Calculations on Al5PAs3Sb [Cm] with GFN1-xTB (tight binding) yield a GH of 27.75 GPa, an E_Hill of 73.35 GPa, a νH of 0.322, a Vickers hardness (empirical model) of 4.189 GPa, a vL (polycrystal) of 5.247 km/s and a transverse sound velocity vt of the polycrystalline aggregate of 2.689 km/s. Calculations on Pd2MgNiO4 [C2/m] with r2SCAN yield a D(E) averaged from about 0.2 eV below to about 0.2 eV above EF of 0.256 states/eV per atom, a spin polarization near the Fermi level of 58.11 % and a highest spin moment of any atom of 0.445 μ_B. With MACE-MPA-0 (machine-learned potential), we obtain for Ti2NiAl3 [No. 25] a bulk elastic modulus of 131 GPa. With PBE, we obtain for CdMnS2 [No. 160] (remark: not the ground state) an enthalpy of formation of -0.58 eV atom⁻¹. Calculations on ordered GaP0.5As0.25Sb0.25 [No. 8] with PBEsol yield a GH of 42.31 GPa, an E_Hill of 105.5 GPa, a νH of 0.246, a Vickers hardness (empirical model) of 6.389 GPa, a vL (polycrystal) of 5.058 km/s and a transverse sound velocity vt of the polycrystalline aggregate of 2.934 km/s. Calculations on NaAgSc2S4 [No. 12] (at 1 GPa) with PBEsol yield a volume of 18.7 Å^3/atom. Calculations on ordered Sn0.5Ge0.25Si0.25O2 [No. 35] with HSEsol yield a computed Eg (direct) of 3.311 eV. With LDA, we obtain for CaPbSn2O6 [No. 123] a computed Eg (direct) of 2.896 eV. Calculations on BaAl2TiO6 [No. 123] with PBEsol yield a volume of 10.3 Å^3/atom. With PBE, we obtain for Eu3STe2 [No. 164] a softest optical mode frequency at q = 0 (negative if unstable) of 60.97 cm-1. Calculations on ScGaAlN3 [No. 44] with r2SCAN+rVV10 yield a harmonic mean of the directional hole effective masses of 0.506 m_0. Calculations on MgZn6O7 [No. 8] (+0.5% biaxial strain in the (001) plane) with RPBE yield a harmonic mean of the directional hole effective masses of 0.595 m_0. Calculations on CdZnPbGeO6 [No. 146] (on the lattice of CdZnSnGeO6) with PBEsol yield an average electron effective mass of 0.16 m_0. With HSE06@PBE, we obtain for ZnGeO3 [No. 15] a computed Eg (direct) of 4.175 eV. Calculations on CdBeSeTe [P3m1] with MACE-MPA-0 (machine-learned potential) yield a softest optical mode frequency at q = 0 (negative if unstable) of 52.91 cm-1. With r2SCAN, we obtain for La2ScInO6 [No. 14] a computed Eg (direct) of 4.808 eV. With r2SCAN+D4, we obtain for zinc-blende InAs [No. 216] a volume of 28.2 Å^3/atom. When it is measured, the volume is 27.79 Å³/atom (diffraction). Calculations on ScPO4 [No. 82] with PBE yield a softest optical mode frequency at q = 0 (negative if unstable) of 13.42 cm-1. With PET-OMAD-S (machine-learned potential), we obtain for ordered Sn0.25Si0.75C [No. 8] (remark: without LO-TO splitting) a maximum zone-center phonon frequency (no LO-TO splitting) of 1139 cm-1. With PBE, we obtain for Ag5CuSn2 [No. 25] (-4.5% uniaxial strain along [100], other dimensions held) a D(E) averaged from about 0.2 eV below to about 0.2 eV above EF of 0.275 states/eV per atom. With PBE, we obtain for double perovskite Ba2MgWO6 [Fm-3m] (-1.5% uniaxial strain along [001]) (remark: without LO-TO splitting) a maximum zone-center phonon frequency (no LO-TO splitting) of 786 cm-1. When unstrained Ba2MgWO6 (Fm-3m) is measured, the highest zone-centre phonon is 807 cm⁻¹ (300 K, Raman spectroscopy). With PBEsol, we obtain for TiAgGe [I4/mmm] a volume of 16.3 Å^3/atom. With PBEsol, we obtain for BaPbZr2O6 [Amm2] a harmonic mean of the directional hole effective masses of 0.829 m_0. With PBE, we obtain for CrTi2TaC4 [Cmmm] (+1% uniaxial strain along [001]) a D(E) averaged from about 0.4 eV below to about 0.4 eV above EF of 0.311 states/eV per atom, a highest spin moment of any atom of 1.544 μ_B, a strain energy of 1.293 meV/atom and an applied uniaxial stress (σ > 0 for tension) of 4.587 GPa.